DFT results

Al6N2P2SbAs (space group P1, triclinic) by PBEsol (remark: without LO-TO splitting) → highest optical phonon frequency at Γ 662 cm^-1
Ga3AlBSb5 (space group Imm2) by PET-MAD-S 1.6 (machine-learned potential) (remark: without LO-TO splitting) → highest optical phonon frequency at Γ 495 cm^-1
dilithium oxide (space group Fm-3m, cubic), +0.5% [001] uniaxial strain by PBEsol (remark: without LO-TO splitting) → highest optical phonon frequency at Γ 540 cm^-1 [experiment: unstrained Li2O (antifluorite, Fm-3m): highest zone-centre phonon = 520 cm⁻¹ (powder, Raman spectroscopy)]
Co3Cu (space group I4/mmm, tetragonal) by MACE-MPA-0 (machine-learned potential) (remark: without LO-TO splitting) → highest optical phonon frequency at Γ 235 cm^-1
Li4ZrS4 (space group I-42m, tetragonal) by PBEsol (remark: without LO-TO splitting) → highest optical phonon frequency at Γ 458 cm^-1
Nb2AlC (space group R-3m, rhombohedral) by PBEsol (remark: without LO-TO splitting) → highest optical phonon frequency at Γ 667 cm^-1
Mg2La (space group Fd-3m, cubic) by SevenNet-l3i5 (machine-learned potential) (remark: without LO-TO splitting) → highest optical phonon frequency at Γ 297 cm^-1
NaLiZnSiSe4 (space group Pc) by PET-OMat-S (machine-learned potential) (remark: without LO-TO splitting) → highest optical phonon frequency at Γ 415 cm^-1
PtRh (space group Pmmn, orthorhombic) by PET-OMAD-S (machine-learned potential) (remark: without LO-TO splitting) → highest optical phonon frequency at Γ 219 cm^-1
α-Ti (space group P63/mmc), +1.5% shear strain between [11-20] and [1-100] by PBEsol (remark: doubtful: differences from other cells or methods may come from unequal k-meshes, smearings or other settings; without LO-TO splitting) → highest optical phonon frequency at Γ 193 cm^-1
BaSr (space group Cmmm, orthorhombic) by HSE06 (remark: without LO-TO splitting) → highest optical phonon frequency at Γ 85 cm^-1
ZrCu2Ga (space group Fm-3m, cubic), -2.25% [111] uniaxial strain, lateral dimensions fixed by r2SCAN (remark: without LO-TO splitting) → highest optical phonon frequency at Γ 227 cm^-1